DFT results

Tl3ScF6 [Fm-3m] by PBE => density 6.255 g/cm³, mean distance to the nearest neighbour 2.350 Å, lattice constant a 9.359 Å, mean distance from the Sc site to its 6 nearest neighbours 2.029 Å
indium telluride (InTe) [P6_3/mmc], -1.2% biaxial strain in the (0001) plane by PBE+D3 => volume 36.6 Å³ per atom [experiment: unstrained InTe (Fm-3m): volume = 29.22 Å³/atom (diffraction)]
YScInN3 [P3m1], +1.5% shear strain between [11-20] and [1-100] by PBE (remark: without LO-TO splitting) => highest zone-center phonon frequency 573 cm⁻¹
gallium aluminum oxide (GaAlO3) [R-3c] by PBEsol => formation energy -2.43 eV per atom
wurtzite GaN, +1% biaxial strain in the (0001) plane by GW (G0W0@PBE) => calculated smallest direct gap 2.973 eV [experiment: unstrained GaN (wurtzite, P63mc): band gap = 3.4 eV (at Γ)]
titanium telluride (Ti2Te3) [P-31c], +1.6% uniaxial strain along [0001] by r2SCAN => lattice constant a 6.767 Å, lattice constant c 12.88 Å, density 6.223 g/cm³, mean distance to the nearest neighbour 2.780 Å, shortest distance from Ti to its first shell of neighbours 2.778 Å, longest distance from Ti to its first shell of neighbours 3.091 Å
indium gallium oxide (InGaO3) [Cm], +2% uniaxial strain along [001] by LDA => mean electron effective mass 0.18 electron masses
LiTaO3 [Pnma] by HSE06@PBE => calculated smallest direct gap 4.479 eV [experiment: LiTaO3 (R3c): smallest direct gap = 4.9 eV (298 K)]
YGaInN3 [P3m1], on the lattice of YScInN3 by GW (G0W0@PBE) => calculated smallest direct gap 1.607 eV
indium scandium oxide (In3ScO6) [R3] by SevenNet-l3i5 (machine-learned potential) => shear modulus (Hill average) 61.15 GPa, Young's modulus (Hill average) 162.2 GPa, elastic constant C11 259.4 GPa, elastic constant C12 136.3 GPa, elastic constant C13 105.8 GPa, elastic constant C33 205.7 GPa
ordered YSc0.5In0.5N2 [R3m] by PET-OMAD-S (machine-learned potential) => bulk modulus 174 GPa
W2CuAl5 [P4/mmm], +1.6% uniaxial strain along [100], other dimensions held by r2SCAN => mean distance to the nearest neighbour 2.680 Å, shortest distance from Cu to its first shell of neighbours 2.680 Å, longest distance from Cu to its first shell of neighbours 2.733 Å
zinc-blende ZnS [F-43m] by LDA (remark: doubtful: it includes the strain energy of another functional's geometry) => formation energy -0.89 eV per atom [experiment: formation enthalpy = -206 kJ/mol, or -1.07 eV/atom (298 K, thermochemical tables)]
copper tin fluoride (CuSnF6) [R-3], -1% uniaxial strain along [0001] by PBE => net magnetic moment 0.12 μB per atom
indium tin oxide (In2SnO5) [Pnma] by SevenNet-l3i5 (machine-learned potential) => shear modulus (Hill average) 40.53 GPa, Young's modulus (Hill average) 106.2 GPa
WNbC2 [Pmm2] by PBEsol => density of states within about 0.2 eV of the Fermi level 0.607 states/eV per atom, mean Fermi velocity 3.713 10⁵ m/s
lanthanum aluminum germanide (LaAl2Ge2) [P-3m1], +1.5% biaxial strain in the (0001) plane, other dimensions held by PET-MAD-S 1.6 (machine-learned potential) (remark: without LO-TO splitting) => highest zone-center phonon frequency 277 cm⁻¹
AlInGa4As6 [Cm] by PBE => calculated smallest direct gap 0.207 eV
BP [P-6m2] by LDA (remark: without LO-TO splitting) => highest zone-center phonon frequency 992 cm⁻¹ [experiment: BP (zinc blende, F-43m): highest zone-centre phonon = 794 cm⁻¹ (300 K, Raman scattering)]
NiCdPb8 [C222] by PET-OMat-S (machine-learned potential) => formation energy 0.05 eV per atom
Au-La compound Au3La [Fm-3m] by PET-MAD-S 1.6 (machine-learned potential) => volume 22.2 Å³ per atom
ferroelectric orthorhombic ZrO2 by PBE0@PBE => calculated band gap 6.60 eV [experiment: ZrO2 (phase not stated): band gap = 5.8 eV (gate oxide)]
Ga3PAs2 [P3m1] by PBEsol => formation energy -0.33 eV per atom
Zn4TeSeS2 [Cm] by HSE06 => calculated band gap 1.96 eV